Calculated properties

When B20 RuGe in P213 (+2.25% biaxial strain in the (111) plane) is calculated with r2SCAN (remark: without LO-TO splitting), the highest phonon wavenumber at q = 0 (without LO–TO splitting) is 298 cm⁻¹.

We ran evGW0@r²SCAN on Zn2Si2PAs3 in C2 (biaxial ε∥ = +3%, (001) plane) and found that its calculated band gap is 1.6 eV.

We ran PBEsol on TaCr5 in P6/mmm and found that its Debye characteristic temperature from elastic data is 372.1 K.

When Ba3V2O8 in R-3m (-1.5% uniaxial strain along [1-100]) is calculated with PBEsol, the lowest Γ-point phonon frequency excluding acoustic modes (imaginary reported as negative) is 31.15 cm⁻¹, the mean electronic dielectric constant ε∞ is 4.045 and the direction-averaged n(0) is 2.011.

We ran HSE06 on CoZnSb in F-43m and found that its calculated band gap is 0.0 eV.

When BiAg3Te4 in I4/mmm (with the lattice vectors of In3BiTe4) is calculated with HSE06, the calculated band gap is 0.0 eV.

When YMg2N in R-3m is calculated with HSE06, the volume per atom is 19 A^3/atom.

When KLu2FeSe6 in R-3 is calculated with PBEsol, the electronic density of states near the Fermi level (within about 0.2 eV) is 0.722 states/eV per atom, the spin polarization around the Fermi energy is -40.19 % and the maximum site-projected spin moment is 1.877 μ_B.

We ran HSE06 on GaInZnSe4 in I-4 and found that its enthalpy of formation is -0.8 eV atom⁻¹.

We ran GFN1-xTB (tight binding) on Al4P2AsSb in Amm2 (biaxial ε∥ = -1.5%, (001) plane) and found that its ΔE vs. the undeformed cell is 2.970 meV atom⁻¹ and its avg. in-plane stress (+ = tension) is -1.454 GPa.

We ran HSE06 on C15 Laves phase V2Ta (uniaxial strain ε = -3% along [110]) and found that its volume per atom is 15 A^3/atom. In the lab, unstrained V2Ta (Fd-3m) shows a volume of 15.29 Å³/atom (diffraction).

When Ag2CaGe2 in I4/mmm is calculated with PBEsol, the volume per atom is 20 A^3/atom. Experimentally, it has a volume of 20.49 Å³/atom (diffraction).

When NbPbO3 in Pm-3m (with the lattice vectors of BaNbO3) is calculated with PBEsol+DMFT, the largest long-lived d-shell local moment in the paramagnetic state is 0.207 μ_B, the largest instantaneous d-shell moment m_inst is 1.491 μ_B and the effective mass enhancement is 1.199.

We ran r2SCAN on Pt2PdRh3O6 in C2/m and found that its mean bond length at the Pd site for 2-fold coordination is 2.004 Å and its mean bond length at the Pt site for 2-fold coordination is 1.991 Å.

When Al2In2P3As in P-4m2 is calculated with PBEsol, the volume per atom is 23 A^3/atom.

When CdLiSb in P6_3mc is calculated with r2SCAN, the κl,avg (300 K) is 1.973 W/(m K), the phonon thermal conductivity κph in the plane normal to c at room temperature is 1.829 W/(m K), the c-axis component of the lattice thermal conductivity tensor at room temperature is 2.259 W/(m K) and the directionally averaged lattice thermal conductivity at room temperature without isotope scattering is 1.984 W/(m K). When CdLiSb (F-43m) is measured, the thermal conductivity is 3.2 W/(m K) (polycrystal, 303 K, less the electrons' part, laser flash).